First-principles data

crystal & symmetry & system & lab value & theory & remark & result \\
\hline
ZnMnIn$_{2}$F$_{6}$ & Fm-3m & - & - & N12 & - & electron effective mass m* 0.48 m_e \\
SnNbHf$_{2}$S$_{8}$ & P2/m & -1% uniaxial strain along [001] & - & DFT (LDA) & - & near-Fermi-level density of states (DOS, window half-width ≈ 0.4 eV) 0.275 states/eV per atom \\
Y4SeTe2 & R-3m & - & - & DFT-PBEsol & - & near-Fermi-level density of states (DOS, window half-width ≈ 0.2 eV) 0.896 states/eV per atom; Voigt–Reuss–Hill shear modulus 31.20 GPa; Hill Young's modulus E$_{H}$ 80.31 GPa; c$_{11}$ 103.0 GPa; c$_{12}$ 28.54 GPa; c$_{13}$ 50.74 GPa \\
VOCl & - & isolated sheet, +1.2% biaxial strain in its plane & - & DFT (r2SCAN) & - & conduction band minimum below the vacuum level 5.6 eV \\
NiFeBaP$_{2}$O$_{8}$ & R3 & - & - & CHGNet 0.3.0 (machine-learned potential) & - & atomic volume 13 A^3/atom \\
Ba2PtNiS6 & Fm-3m & at 3 GPa & - & TM & - & atomic volume 20 A^3/atom \\
Al$_{3}$CuCoPdHf$_{3}$ & P-6 & - & - & BEEF-vdW & - & E$_{form}$ -0.6 eV/atom \\
CS$_{2}$ & Pa-3 & - & - & HSE06+D3 & - & c$_{44}$ 2.04 GPa; Poisson's ratio from the Hill-averaged bulk and shear moduli 0.288 \\
Ge$_{3}$SeTe$_{2}$ & P3m1 & - & - & r²SCAN+rVV10 & - & harmonic average of the effective mass of holes over crystal directions 0.214 m_e; Voigt–Reuss–Hill shear modulus 27.02 GPa; Hill Young's modulus E$_{H}$ 65.55 GPa; c$_{11}$ 102.7 GPa; c$_{12}$ 23.76 GPa \\
BiNbO4 & Cmc21 & - & BiNbO4 (P-1): band gap 3.36 eV (powder, diffuse reflectance) & hybrid DFT (HSE06) & - & calculated direct band gap 3.934 eV \\
Cs3VO4 & Imm2 & - & - & DFT (r2SCAN) & - & calculated E$_{gap}$ 4.2 eV \\
PtZrTiS$_{6}$ & P3m1 & at 3 GPa & - & TM & - & near-Fermi-level density of states (DOS, window half-width ≈ 0.2 eV) 0.121 states/eV per atom \\
GeSi$_{4}$C$_{2}$ & R3m & +1% biaxial strain in the (0001) plane & - & hybrid DFT (HSE06) & - & calculated E$_{gap}$ 0.0 eV \\
Hf2SnSe6 & C2/m & - & - & DFT (LDA) & doubtful: it includes the strain energy of another functional's geometry & E$_{form}$ -1.0 eV/atom \\
Sn$_{2}$GePb & I-42d & - & - & SevenNet-0 (machine-learned potential) & - & c$_{44}$ 5.24 GPa; Poisson's ratio from the Hill-averaged bulk and shear moduli 0.420; polycrystalline longitudinal elastic wave velocity v$_{l}$ 2.585 km/s; transverse elastic wave velocity in the polycrystal 0.959 km/s; θ$_{D}$ from the mean sound velocity 98.49 K \\
BaSrPt2O6 & P3m1 & - & - & hybrid DFT (HSE06) & - & calculated E$_{gap}$ 3.6 eV \\
Sn$_{3}$V$_{2}$Te$_{10}$ & C2/m & - & - & r²SCAN+D3(BJ) & - & calculated E$_{gap}$ 0.0 eV \\
FeZr$_{2}$N & P6$_{3}$/mmc & - & - & DFT-PBEsol & - & atomic volume 14 A^3/atom \\
Al$_{2}$In$_{3}$As$_{3}$Sb$_{2}$ & Imm2 & - & - & DFT-PBEsol & - & E$_{form}$ -0.2 eV/atom \\
Al$_{3}$Co$_{2}$Ce & P6/mmm & - & - & DFT (r2SCAN) & doubtful & atomic volume 16 A^3/atom \\
ZnCa$_{2}$Sb$_{2}$ & C2/m & +2% biaxial strain in the (010) plane & - & MACE-MPA-0 (machine-learned potential) & - & atomic volume 28 A^3/atom \\
La$_{2}$ZnMgGe$_{2}$ & Immm & on the lattice of MgZnLa2Sn2 & - & DFT (r2SCAN) & - & θ$_{D}$ from the mean sound velocity 258.6 K \\
AlCoPt & C2/m & - & - & DFT (LDA) & doubtful: it includes the strain energy of another functional's geometry & E$_{form}$ -0.6 eV/atom \\
Bi2PbO5 & Cmc21 & - & - & DFT (r2SCAN) & - & E$_{form}$ -1.2 eV/atom \\